Computed values

According to DFT-HSE06, LuScO2I2 (No. 25) has a calculated band gap of 3.5 eV.
According to DFT-HSE06, BaSr3Ti4O12 (No. 25) has a calculated band gap of 3.6 eV. Measurements on Ba0.25Sr0.75TiO3 (alloy, Pm-3m) find a band gap of 3.4 eV (film, UV-vis spectrophotometry).
According to DFT-r2SCAN, ordered Mg0.4Hg0.6Se (No. 119) has a calculated band gap of 0.6 eV.
According to DFT-HSE06, Ba4CaTi5O15 (No. 8) has a calculated band gap of 3.8 eV.
At the G0W0 with spin-orbit coupling level, ordered Ga0.5Al0.5N (No. 156) shows a calculated band gap of 4.7 eV.
According to DFT-HSE06, Ba2Pt4Ge5 (No. 63) has a calculated band gap of 0.0 eV.
According to DFT-r2SCAN, ordered Mg0.2Zn0.8Te (No. 156) has a calculated band gap of 1.8 eV.
At the DD-RSH-CAM with spin-orbit coupling level, BaWTeO5F2 (No. 14) shows a calculated band gap of 5.9 eV.
At the DFT-HSE06 level, ScGaO3 (R3c) shows a calculated band gap of 5.7 eV.
According to DD-RSH-CAM with spin-orbit coupling, Zn3InGaO6 (No. 160) has a calculated band gap of 4.2 eV. When Zn3InGaO6 (amorphous) is measured, the optical gap is 2.95 eV (298 K, nominal target composition, film Zn content differs, Tauc plot).
At the DFT-HSE06 level, Cu4S3I (No. 31) shows a calculated band gap of 0.0 eV.
At the r2SCAN+rVV10 level, NaSbTe2 (No. 166) shows a calculated band gap of 1.0 eV. In experiments on NaSbTe2 (alloy, Fm-3m), the band gap is 0.47 eV.
At the B3LYP level, Mg8Hg7GeO16 (No. 12) shows a calculated band gap of 1.4 eV.
According to DFT-r2SCAN, Sc8WIn23 (No. 123) has a calculated band gap of 0.0 eV.
According to r2SCAN+rVV10, Sr2LaN2 (No. 166) has a calculated band gap of 0.0 eV.
At the DFT-HSE06 level, Ca2SnO4 (calcium orthostannate) (No. 227) shows a calculated band gap of 3.8 eV. Experimentally, Ca2SnO4 (Pbam) has a band gap of 5.05 eV.